Simulation summary

Compound; Symmetry; Case; experiment; Method; Remark; Result
triclinic C6H10Cl4N4Sn; No. 2; P = 2 GPa; -; DD-r²SCANH; -; computed E_gap 3.46 eV
tetragonal La2Pt4InPb3; No. 115; -; -; MS2; -; formation energy per atom -0.63 eV/atom
monoclinic C6Cl2N4S2; No. 14; P = 6 GPa; -; rVV10; -; volume 12.6 Å³ per atom
triclinic C6Al2Cl10N2S4; No. 2; under uniaxial strain of +2% in the [001] direction; -; r²SCAN+D3(BJ); -; "strain energy per atom 0.236 meV atom⁻¹; applied uniaxial stress (σ > 0 for tension) 0.170 GPa"
trigonal HgZn5S5Se; No. 156; under uniaxial strain of -0.8% in the [0001] direction; -; AM05; -; computed E_gap 1.01 eV
CaY2Au2AgIn3; Cm; -; -; r²SCAN+rVV10+SOC; doubtful: it includes the strain energy of another functional's geometry; formation energy per atom -0.76 eV/atom
trigonal InAlP2; No. 156; -; -; SCAN; -; effective mass of electrons 0.35 m₀
hexagonal Ti4NiGaN2; No. 187; under uniaxial strain of -1.5% in the [1-100] direction; -; DFT (PBEsol); -; "density of states within about 0.2 eV of the Fermi energy 0.697 states/eV per atom; strain energy per atom 2.295 meV atom⁻¹; applied uniaxial stress (σ > 0 for tension) -3.860 GPa"
orthorhombic CrTe5; No. 63; -; -; rVV10; -; formation energy per atom 0.10 eV/atom
monoclinic NbSn2PtTe8; No. 10; -; -; r²SCAN+D3(BJ); -; formation energy per atom -0.25 eV/atom
In3GaAl6As6Sb4; C2; +1% uniaxial strain along [100]; -; hybrid DFT (HSE06); -; volume 27.1 Å³ per atom
tetragonal NiPt3; No. 123; -; -; DFT (PBEsol); not the ground state; formation energy per atom -0.05 eV/atom
tetragonal Co2MnGa; No. 123; P4/mmm-ordered, unlike-pair fraction 67%; Co2MnGa (Fm-3m): formation enthalpy = -120 kJ/mol, or -0.312 eV/atom (powder, 298 K, high-temperature direct synthesis calorimetry); DFT (PBEsol); -; formation energy per atom -0.21 eV/atom
tetragonal K3SiH7; No. 127; -; -; PET-MAD-S 1.6 (machine-learned potential); -; formation energy per atom -0.23 eV/atom
hexagonal B2Br3I3; No. 174; P = 3 GPa; -; rev-vdW-DF2; -; computed direct gap E_g,dir 2.154 eV
orthorhombic silver gallium oxide (AgGaO2); No. 33; -1% biaxial strain parallel to (100); unstrained AgGaO2 (Pna21): volume = 13.59 Å³/atom (293 K, diffraction); PET-OMat-S (machine-learned potential); -; volume 14.1 Å³ per atom
moncheite (platinum ditelluride); -; +2% (0001) biaxial strain, out-of-plane dimension fixed; PtTe2 (1T monolayer, P-3m1): band gap = 0.51 eV (monolayer, film, scanning tunneling spectroscopy); HSE12s; -; computed E_gap 0.00 eV
α-nitrogen; No. 205; P = 8 GPa; N2 (Pa-3): optical gap = 8.5 eV (film, 6 K, VUV absorption); DD-PBE0; -; computed E_gap 11.74 eV
TaNi3; P63/mmc; -; -; SevenNet-0 (machine-learned potential); -; "Hill shear modulus 37.11 GPa; E_Hill 105.7 GPa; c11 300.0 GPa; c12 219.8 GPa; c13 185.9 GPa; c33 289.9 GPa"
rhombohedral In4B3P6Sb; No. 160; -; -; DFT (r2SCAN); -; formation energy per atom 0.06 eV/atom
monoclinic PbSnTe2; No. 10; -; -; hybrid DFT (HSE06); doubtful: it includes the strain energy of another functional's geometry; total-energy difference E − E(ordered C2/m) 3.478 meV atom⁻¹
monoclinic Sr2Ca3Ir2; No. 12; -; -; DFT (PBEsol); without LO-TO splitting; highest Γ-point phonon frequency 228 cm-1
Zr3CrAl2C2; P-3m1; on the lattice of Zr3NbAl2C2; -; DFT (r2SCAN); -; "density of states within about 0.4 eV of the Fermi energy 0.436 states/eV per atom; spin polarisation in the vicinity of the Fermi level 15.20 %; highest spin magnetic moment among all atomic sites 1.561 μ_B"
tetragonal RhNiCu3Al5; No. 99; -; -; DFT (PBEsol); -; formation energy per atom -0.48 eV/atom